DFT results

DFT-PBEsol predicts that Cu2Sb-type MnAlGe (P4/nmm) has an atomic volume of 14.4 Å^3/atom. When MnAlGe (P4/nmm) is measured, the volume is 15.15 Å³/atom (diffraction).
DFT-PBE gives ordered Hf0.5Ti0.5O2 (I-4m2, tetragonal) an atomic volume of 13.0 Å^3/atom.
PW91 predicts that TiO2 (P42/nmc) has an atomic volume of 10.1 Å^3/atom. Experiment gives TiO2 (P42/mnm) a volume of 10.38 Å³/atom (diffraction).
PBE+D3 predicts that SnSi2O6 (C2, monoclinic) has an atomic volume of 13.7 Å^3/atom.
DFT-PBEsol predicts that ordered In0.4Al0.6As (C2, monoclinic) (remark: doubtful) has an atomic volume of 24.8 Å^3/atom.
DFT-PBE gives Y2Sc3N5 (C2/m) an atomic volume of 12.9 Å^3/atom.
PET-OMat-S (machine-learned potential) gives ordered CdS0.6Te0.4 (I-4m2, tetragonal) an atomic volume of 29.9 Å^3/atom.
DFT-PBE gives Cs2SnI6 (Fm-3m) an atomic volume of 48.5 Å^3/atom. Experiment gives it a volume of 43.67 Å³/atom (293 K, diffraction).
DFT (LDA) predicts that ordered Ge0.375Si0.625 (Pm, monoclinic) has an atomic volume of 20.6 Å^3/atom.
PET-OMat-S (machine-learned potential) gives Nb2S5 (C2) an atomic volume of 26.7 Å^3/atom.
DFT-PBE gives the sodium lanthanum lutetium oxide Na2LaLuO4 (I-4m2, tetragonal) an atomic volume of 14.6 Å^3/atom.
DFT-PBE gives rhombohedral lithium metaniobate (R3c, rhombohedral) an atomic volume of 10.9 Å^3/atom. As measured, it has a volume of 10.63 Å³/atom (293 K, diffraction).
SCAN gives the rubidium tin oxide Rb2Sn2O3 (R-3m, rhombohedral) an atomic volume of 23.1 Å^3/atom. In the lab, it shows a volume of 23.07 Å³/atom (diffraction).
MACE-MPA-0 (machine-learned potential) gives the aluminum tantalum niobium oxide Al2TaNbO8 (P2, monoclinic) an atomic volume of 10.4 Å^3/atom.
DFT (LDA) gives boron monoarsenide (BAs) (P63/mmc, hexagonal) an atomic volume of 17.5 Å^3/atom. Experiment gives BAs (F-43m) a volume of 13.63 Å³/atom (diffraction).
MACE-MPA-0 (machine-learned potential) predicts that Ag3Pd intermetallic (Pm-3m, cubic) has an atomic volume of 17.2 Å^3/atom.
SevenNet-0 (machine-learned potential) gives MnFeCo2 intermetallic (P4mm, tetragonal) an atomic volume of 10.4 Å^3/atom.
DFT-PBE predicts that L12 Pt3Ni (Pm-3m) (remark: not the ground state) has an atomic volume of 14.5 Å^3/atom.
RPBE predicts that Al6SbAs4P (Cm) has an atomic volume of 24.9 Å^3/atom.
DFT (LDA) predicts that Ni3Si (Pm-3m) has an atomic volume of 10.1 Å^3/atom.
DFT-PBEsol predicts that 211 MAX phase Nb2AlC has an atomic volume of 14.3 Å^3/atom.
MACE-MPA-0 (machine-learned potential) gives Heusler Co2FeSi an atomic volume of 11.1 Å^3/atom.
PET-MAD-S 1.6 (machine-learned potential) predicts that LiCd5Ag6Sn4 intermetallic (Fmm2, orthorhombic) (remark: doubtful: it relaxed to a cell whose proportions differ from the given one's by over 8%) has an atomic volume of 20.4 Å^3/atom.
r2SCAN+D3(BJ) predicts that In3Al3SbP2As3 (P31m, trigonal) has an atomic volume of 25.3 Å^3/atom.